[r2SCAN] SrNi2Ga2 (I4/mmm), (100) surface, 12.4 Å film: surface energy = 1.10 J/m2
[HSE06] Sc6ReO12 (#148), neutral V_O (4-fold site), 38-atom cell: theoretical widest gap near the Fermi level = 1.651 eV, theoretical gap between filled and empty levels = 1.651 eV, net spin moment of the cell = 4 μB, largest spin moment on one atom = 1.097 μB
[PBEsol] Mo3AsP2 (#155): density of states within about 0.4 eV of the Fermi level = 0.422 states/eV per atom, energy of mixing from MoP and MoAs in the P-6m2 structure = 18.75 meV/atom
[LDA] B1 USb(001) surface, 9.1 Å film: work function = 3.84 eV
[r2SCAN+rVV10] Hf3Zr2S5Se5 (#8): hole mass (harmonic mean over directions) = 0.305 m_e
[PET-OMat-S (machine-learned potential)] Mn7FeAl8 (#139), close pair (remark: doubtful: the cells may differ in a second way, such as a distortion that only some of them made, so their differences needn't come from the stated change): interaction energy of the pair (negative for attraction) = -0.046 eV
[r2SCAN] Ta8BP3 (#89): energy of formation = -0.65 eV/atom
[SevenNet-l3i5 (machine-learned potential)] NbCo3 (#166): lowest optical phonon at the zone centre (negative if imaginary) = 77.88 cm⁻¹
[PBEsol] Nb2VWC3 (#160), neutral Vac_V, 28-atom cell, from the pure elements: defect formation energy = 4.02 eV
[r2SCAN+SOC] Hf3P(110) surface (#82), 15.0 Å film: density of states within about 0.2 eV of the Fermi level = 0.709 states/eV per atom
[r2SCAN] CrPt5, (010)-oriented film, about 12 Å thick, with Ni for the outermost Pt (remark: doubtful): work function = 4.35 eV
[SG4] Rh2CuSi (#225): density of states within about 0.4 eV of the Fermi level = 0.469 states/eV per atom
[PBEsol] Li2Ti6O13 (#12): theoretical widest gap near the Fermi level = 3.034 eV, theoretical gap between filled and empty levels = 3.034 eV; vs experimental value: band gap 3.52 eV (powder)
[HSE06@PBE] scheelite-type CaMoO4 (I41/a), (001) surface, 5.7 Å film: electron affinity = 3.01 eV
[HSE06] Ag3TaSSe3 (R3m), Mg substituting for Ag, 1 in 12: lattice constant a = 8.802 Å, lattice constant c = 11.09 Å, mean distance from the doped site to its 4 nearest neighbours = 2.549 Å, change in volume per atom = 0.469 %
[r2SCAN] BaMgCu2 (P63/mmc), (11-20) surface, 9.0 Å film: density of states within about 0.2 eV of the Fermi level = 0.548 states/eV per atom
[r2SCAN] Ir2Ni5Ga (#69): density of states within about 0.2 eV of the Fermi level = 1.292 states/eV per atom, shear modulus (Hill average) = 93.76 GPa, Young's modulus (Hill average) = 249.4 GPa, Poisson's ratio (Hill average) = 0.330, longitudinal speed of sound in a polycrystal = 5.311 km/s, transverse speed of sound in a polycrystal = 2.675 km/s
[HISS] TiTaIr2(110) surface (#123), 10.2 Å film: theoretical band gap = 0.00 eV
[r2SCAN+D3(BJ)] TaMoSe4 (#8), free-standing 2D crystal, 2 layers: cleavage energy = 0.49 J/m2
[HSE06] Co5NiGa6, (010)-oriented film, about 12 Å thick ({110} on the underlying cubic axes), with Fe for the outermost Co (remark: doubtful): work function = 4.46 eV
[r2SCAN] Ag2SbF8 (#12): volume = 15.3 Å³/atom
[HSE06+D3] ZrTeSe4 (#10), free-standing 2D crystal, 1 layer: ionization energy = 5.95 eV
[HSE12s] half-Heusler ZrIrAs(110) surface, 17.2 Å film: ionization energy = 4.03 eV
[HLE16] Mg2CdZn2Se5 (#160): mean electron mass = 0.23 m_e